Computed values

| crystal | space group | case | theory | remark | atomic volume [A^3/atom] | lab value |
|---|---|---|---|---|---|---|
| RbCa4P2As | No. 123 | - | AM05 | - | 34.0 | - |
| chalcopyrite CdSiSb2 | - | - | r2SCAN | - | 30.4 | - |
| AgZnSbO4 | No. 82 | - | MACE-MPA-0 (machine-learned potential) | - | 17.6 | - |
| SnPbGe3Si3 | No. 6 | - | GFN1-xTB (tight binding) | - | 26.3 | - |
| CsAuO2 (cesium gold oxide) | No. 12 | - | r2SCAN | - | 20.8 | - |
| Br | No. 87 | - | CHGNet 0.3.0+D3(BJ) (machine-learned potential) | doubtful: it relaxed to a cell whose proportions differ from the given one's by over 8% | 33.8 | Br (Cmce): volume = 32.99 Å³/atom (170 K, diffraction) |
| Cs2NaInH6 (cesium sodium indium hydride) | No. 225 | under 1.5 GPa pressure | r2SCAN+D3(BJ)-ATM | - | 16.1 | - |
| In3AlN3Sb | No. 156 | - | PBEsol | - | 18.1 | - |
| BaAg2InSn intermetallic | No. 119 | - | HSE06 | - | 27.5 | - |
| PbSn5S6 (lead tin sulfide) | No. 12 | - | PBE0 | - | 24.7 | - |
| Ti2PdAg | P4/mmm | - | MACE-MPA-0 (machine-learned potential) | - | 16.4 | - |
| W2MoGeC4 | No. 156 | biaxial ε_∥ = -1%, (11-20) plane | r2SCAN+rVV10 | - | 12.4 | - |
| SnGeSc2S5 | No. 160 | - | r2SCAN+rVV10 | - | 23.2 | - |
| VGa intermetallic | No. 63 | - | r2SCAN | - | 13.9 | - |
| MgHfAg2 | Fm-3m | - | r2SCAN | - | 18.5 | - |
| Pd2CuSn4 intermetallic | No. 166 | under 1 GPa pressure | r2SCAN+SOC | - | 20.6 | - |
| SiF4 | No. 217 | under 6 GPa pressure | PBEsol+D3(BJ) | - | 11.8 | - |
| Ti2WAl intermetallic | No. 123 | - | PET-OMAD-S (machine-learned potential) | - | 15.8 | - |
| Ba3Bi2O8 | R-3m | - | r2SCAN | - | 18.6 | - |
| AgCNS | No. 58 | - | r2SCAN | - | 20.0 | volume = 20.16 Å³/atom (diffraction) |
| Li2TeI3Br3 | Cm | - | r2SCAN+D3(BJ) | - | 31.8 | - |
| LaZn2Ga3 intermetallic | No. 191 | - | MACE-MPA-0 (machine-learned potential) | - | 19.4 | - |
| La2PdCuGe2 | P-6m2 | +1.6% uniaxial strain along [1-100] | HISS | - | 22.8 | - |
| Ta2O5 (tantalum oxide) | No. 65 | - | vdW-DF2 | - | 14.5 | Ta2O5 (Pmmm): volume = 12.73 Å³/atom (diffraction) |